{"formula": "GaAlBAs3", "sg": "Cm, No. 8", "xc": "DFT (LDA)", "calculated energy gap [eV]": 0.00}
{"formula": "Ti2V2Si3Ge", "sg": "Pmm2", "xc": "rSCAN", "N(E) within ~0.2 eV of EF [states/eV per atom]": 0.584}
{"formula": "ordered Ge2.5Si0.5N4", "sg": "F-43m, No. 216", "case": "-2% (001) biaxial strain", "xc": "DFT (PBEsol)", "average electron effective mass [m_0]": 0.36}
{"formula": "Ga8P5As3", "sg": "Pm", "xc": "HSE06@PBE", "calculated Eg (direct) [eV]": 1.607}
{"formula": "NbVO5", "sg": "Cm, No. 8", "case": "-3.6% (001) biaxial strain", "xc": "HSE06+D3(BJ)-ATM", "calculated energy gap [eV]": 3.46}
{"formula": "InGaSeTe", "sg": "R3m", "case": "+3% biaxial strain in the (0001) plane", "xc": "PET-OMAD-S+D3(BJ) (machine-learned potential)", "lowest zone-centre optic mode frequency (negative when imaginary) [cm^-1]": 39.75}
{"formula": "BaPbSn2O6", "sg": "Amm2, No. 38", "xc": "optB88-vdW", "calculated energy gap [eV]": 0.24}
{"formula": "2H-WSe2", "sg": "P63/mmc", "case": "at 6 GPa", "observed": "WSe2 (P63/mmc) at ambient pressure: volume = 20.15 Å³/atom (diffraction)", "xc": "GFN1-xTB (tight binding)", "average volume per atom [Å³ per atom]": 17.3}
{"formula": "Y2Sc2InN5", "sg": "P1, No. 1", "case": "P1-ordered, unlike-pair fraction 53%", "xc": "DFT (LDA)", "remark": "doubtful: it includes the strain energy of another functional's geometry", "ΔE relative to the C2/m configuration [meV per atom]": -0.903}
{"formula": "paraguanajuatite (bismuth(III) selenide)", "observed": "band gap = 0.27 eV (tetradymite, 298 K)", "xc": "PBE0", "calculated energy gap [eV]": 1.07}
{"formula": "Ba2MnMoO6", "sg": "I4/mmm", "xc": "RPBE", "remark": "not the ground state", "formation energy from the elements [eV per atom]": -2.20}
{"formula": "CoAg2Cu", "sg": "Pmm2, No. 25", "xc": "DFT (r2SCAN)", "magnetization M [μ_B/atom]": 0.47}
{"formula": "Hf2ZrS3Se3", "case": "two-dimensional crystal, uniaxial ε = +0.5% along the shortest lattice translation", "xc": "HSE06@PBE", "calculated energy gap [eV]": 1.54}
{"formula": "Ag2AsO3F", "sg": "C2/c, No. 15", "xc": "DFT (PBEsol)", "shortest Ag nearest-neighbour distance [angstrom]": 2.293, "longest center-to-vertex distance in the Ag coordination polyhedron [angstrom]": 2.695}
{"formula": "WSeO6", "sg": "Pmma, No. 51", "xc": "PET-OMat-S (machine-learned potential)", "remark": "doubtful: it relaxed to a cell whose proportions differ from the given one's by over 8%", "average volume per atom [Å³ per atom]": 13.8}
{"formula": "WIr3", "sg": "Pm-3m", "xc": "DFT (PBE)", "remark": "without LO-TO splitting", "highest Γ-point phonon frequency [cm^-1]": 163}
{"formula": "Li2PbSrH6", "sg": "P4/mmm, No. 123", "xc": "PET-OMat-S (machine-learned potential)", "Voigt–Reuss–Hill shear modulus [GPa]": 34.31, "VRH Young's modulus [GPa]": 82.27, "elastic stiffness coefficient c11 [GPa]": 96.51, "elastic stiffness coefficient c12 [GPa]": 20.17, "elastic stiffness coefficient c13 [GPa]": 20.82, "elastic stiffness coefficient c33 [GPa]": 93.20}
{"formula": "tetragonal rutile tin dioxide", "case": "(110)-plane biaxial strain: +2%, cell clamped out of plane", "xc": "SevenNet-0 (machine-learned potential)", "E_strain [meV per atom]": 13.86, "mean in-plane stress σ∥ (positive = tensile) [GPa]": 8.395}
{"formula": "CsNaBeF4", "sg": "P63, No. 173", "xc": "SevenNet-0 (machine-learned potential)", "Voigt–Reuss–Hill shear modulus [GPa]": 9.58, "VRH Young's modulus [GPa]": 25.20, "elastic stiffness coefficient c11 [GPa]": 32.21, "elastic stiffness coefficient c12 [GPa]": 19.18, "elastic stiffness coefficient c13 [GPa]": 15.14, "elastic stiffness coefficient c33 [GPa]": 41.83}
{"formula": "NaPt3B", "sg": "P6/mmm", "xc": "DFT (PBEsol)", "remark": "doubtful: it includes the strain energy of another functional's geometry", "formation energy from the elements [eV per atom]": -0.40}
{"formula": "rock-salt InN", "sg": "Fm-3m", "xc": "DFT (PBE)", "electronic density of states at the Fermi level N(EF) [states/eV per atom]": 0.012}
{"formula": "ordered SnS0.5Se1.5", "sg": "P3m1, No. 156", "case": "+2% (0001) biaxial strain", "xc": "PBE+D3(BJ)", "strain perpendicular to the (0001) plane [%]": -2.369}
{"formula": "LaMnSbO6", "sg": "P-31c, No. 163", "xc": "PBE+U", "formation energy from the elements [eV per atom]": -2.55}
{"formula": "ordered Sn0.5Ge0.5S", "sg": "Pmn21, No. 31", "case": "+3% shear, axes [001] and [010]", "xc": "HSE06@PBE", "calculated energy gap [eV]": 1.22}